DFT results

With EAM (force field), we obtain for the (10-10) surface plane of α-zirconium (11.0 Å thick) a specific surface energy of 1.54 J/m^2. When Zr (α (hcp), P63/mmc) is measured, the mean surface energy is 1.9 J/m².

With SevenNet-0+D3(BJ) (machine-learned potential), we obtain for the (11-20) surface plane of AlGa2N3 (space group No. 156) (9.5 Å thick) a specific surface energy of 2.21 J/m^2.

With PW91, we obtain for the (010) surface plane of AuCuSn2 (space group No. 44) (5.3 Å thick) an electron work function of 4.19 eV.

Calculations on the (100) surface plane of Cr2Tl (space group No. 139) (6.1 Å thick) with vdW-DF-cx (remark: doubtful) yield an electronic density of states near the Fermi level (within about 0.2 eV) of 0.791 states/eV per atom.

With r²SCAN, we obtain for the (001) surface plane of rock-salt barium oxide (8.2 Å thick) an E_vac − E_CBM of 0.78 eV. Measurements on BaO (Fm-3m) find an electron affinity of 1 eV (single crystal, approximate value, optical).

With PBEsol, we obtain for a neutral silicon vacancy (VSi) (site 4 of 4) in C2SiTa (space group No. 156) (48 atoms per supercell) an average displacement of first-nearest-neighbor atoms away from the defect site of 0.287 Å and a maximum change in position of a host atom of 0.337 Å.

Calculations on TiNbB4 (space group Immm) with PBEsol yield a mass per unit volume of 5.822 g/cm³, an average distance from each atom to its closest neighbor of 1.972 Å, a length of lattice vector a of 3.060 Å, a lattice parameter b of 5.303 Å, a cell parameter along the c axis of 6.469 Å and a mean bond length at the Ti site for 12-fold coordination of 2.392 Å.

With PBEsol, we obtain for bromine substituting for selenium (BrSe) (site 2 of 6) in a sheet of ordered Zr0.75Hf0.25Se2 (1 in every 24 substituted) (remark: doubtful) a substitutional energy of 0.20 eV.

Calculations on the (11-20) surface plane of As2O6Sr (space group No. 162) (7.4 Å thick) with PBEsol yield an average distance from each atom to its closest neighbor of 1.867 Å, a vertical distance between the film's topmost and bottommost nuclei of 6.946 Å and a minimum nearest-neighbour distance of 1.680 Å.

With rSCAN, we obtain for the (110) surface plane of aluminum arsenide (12.2 Å thick) an E_vac − E_CBM of 4.30 eV. In experiments on AlAs (F-43m), the electron affinity is 3.5 eV (300 K).

Calculations on the (010) surface plane of AsNb6P5 (space group No. 44) (10.1 Å thick) with PBEsol yield an average distance from each atom to its closest neighbor of 2.477 Å, a vertical distance between the film's topmost and bottommost nuclei of 8.383 Å and a minimum nearest-neighbour distance of 2.431 Å.

With PBEsol, we obtain for the (100) surface of SnGeO4 (space group I-4m2) (5.8 Å film) an E_vac − E_CBM of 5.18 eV.

With vdW-DF-cx, we obtain for a 2D sheet of AsGeSe a calculated width of the largest electronic gap close to E_F of 2.037 eV and a calculated HOMO-LUMO energy gap ΔE_HL of 2.037 eV.

Calculations on ordered AlP0.5Sb0.5 (space group No. 46) with PBE yield a calculated width of the largest electronic gap close to E_F of 0.294 eV and a calculated HOMO-LUMO energy gap ΔE_HL of 0.294 eV.

With PBEsol, we obtain for Ca5La3Sr6 (space group No. 6) a mass per unit volume of 3.119 g/cm³, an average distance from each atom to its closest neighbor of 3.863 Å, a length of lattice vector a of 6.884 Å, a lattice parameter b of 3.893 Å, a cell parameter along the c axis of 22.81 Å and a lattice parameter β (conventional cell) of 95.39 deg.

With SevenNet-l3i5 (machine-learned potential), we obtain for NaLiCu2O4 (space group P-1) a compression modulus of 67 GPa.

With r2SCAN+rVV10, we obtain for cobalt distannide (space group No. 140) an enthalpy of formation of 0.05 eV/atom.

With HSE06, we obtain for a film, in (11-20) orientation, of ordered Cd0.5Hg0.5S (about 8 Å thick, with tellurium in place of the outermost sulfur) an E_vac − E_CBM of 3.70 eV.

With MACE-MPA-0 (machine-learned potential), we obtain for ordered Al0.75Ga0.25N (space group No. 186) a mean atomic volume of 10.9 Å³/atom.

Calculations on Ta2NbRu9 (space group Cmmm) with TPSS yield an electronic density of states near the Fermi level (within about 0.4 eV) of 1.106 states/eV per atom.

Calculations on ZnHgS2 (space group P-4m2) with PET-OMat-S (machine-learned potential) yield a mean atomic volume of 23.4 Å³/atom.

Calculations on nitrogen substituting for oxygen (NO) (site 3 of 3) in double perovskite CaO6Sr2Te (4.17% N doping) with HSE06@PBE (remark: doubtful) yield a calculated width of the largest electronic gap close to E_F of 2.315 eV. As measured, undoped CaO6Sr2Te (monoclinic double perovskite, P21/c) has a band gap of 3.75 eV (ceramic, UV-vis diffuse reflectance).

With PBEsol, we obtain for GeMg2N4Si (space group No. 7) an enthalpy of formation of -1.01 eV/atom.

Calculations on the (010) surface of Si2GeN4 (space group P21/m) (7.4 Å film) with revPBE+D3(BJ) (remark: doubtful: it includes the strain energy of another functional's geometry) yield a specific surface energy of 2.84 J/m^2.